First-principles data

## SnZrF6 (Fm-3m)
DSH results
computed band gap: 8.1 eV

## Mg<sub>5</sub>AsP<sub>7</sub> (Cm, No. 8)
HSE results
computed smallest direct gap: 1.229 eV

## SrCu4In (F-43m)
HSE results
remark: doubtful: it includes the strain energy of another functional's geometry
formation energy: -0.1 eV per atom

## Ba<sub>2</sub>Rh<sub>2</sub>Zn (R-3m, No. 166), (0001) in-plane biaxial strain of -2.4%
GGA-PBEsol results
remark: doubtful: two programs disagree under PBEsol
energy relative to the unstrained cell: 1.549 meV/atom

## LiSnP (P6<sub>3</sub>mc, No. 186)
GGA-PBEsol results
formation energy: -0.2 eV per atom

## SrGeN2 (I-42d)
AM05 results
remark: doubtful: it includes the strain energy of another functional's geometry
formation energy: -0.6 eV per atom

## Cs<sub>2</sub>SrMnI<sub>6</sub> (Fm-3m, No. 225)
HSE results
density: 4.202 g/cm³
mean distance to the nearest neighbour: 3.229 Å
lattice constant a: 12.27 Å
mean distance from I to its 2 nearest neighbours: 3.068 Å

## gallium nitride (GaN) (P4<sub>2</sub>/mnm, No. 136)
revPBE0 results
computed smallest direct gap: 3.929 eV
expt.: GaN (hexagonal, P63mc): band gap 3.4 eV

## Ga<sub>2</sub>NP (R3m, No. 160), (0001) in-plane biaxial strain of -3%
HSE results
computed band gap: 0.0 eV

## RbLiWO<sub>4</sub> (I-4, No. 82), ε_[001] = -2.4%, uniaxial
GGA-PBEsol results
lowest optical phonon at the zone centre (negative if imaginary): 77.45 cm⁻¹

## WS (P-6m2)
r²SCAN results
density: 12.43 g/cm³
mean distance to the nearest neighbour: 2.477 Å
lattice constant a: 3.142 Å
lattice constant c: 3.374 Å
mean distance from the W site to its 6 nearest neighbours: 2.477 Å

## Li<sub>2</sub>InGaO<sub>4</sub> (I-4, No. 82)
SCAN+rVV10 results
computed band gap: 2.8 eV

## KCu<sub>2</sub>VO<sub>4</sub> (I-42m, No. 121)
r²SCAN results
volume: 13 Å³ per atom

## Al<sub>2</sub>B<sub>3</sub>P<sub>4</sub>As (R3m, No. 160)
GGA-PBEsol results
volume: 15 Å³ per atom

## barium carbide (BaC<sub>2</sub>) (C2/m, No. 12), with the lattice vectors of CaC<sub>2</sub>
vdW-DF3-opt1 results
remark: doubtful: a control may not isolate what it is meant to, or may not be quite as described; without LO-TO splitting
highest zone-center phonon: 1966 cm⁻¹
expt.: unstrained BaC2 (I4/mmm): highest zone-centre phonon 1833 cm⁻¹ (Raman)

## MgCd<sub>2</sub>ZnS<sub>2</sub>O<sub>2</sub> (Pm, No. 6)
r²SCAN results
volume: 18 Å³ per atom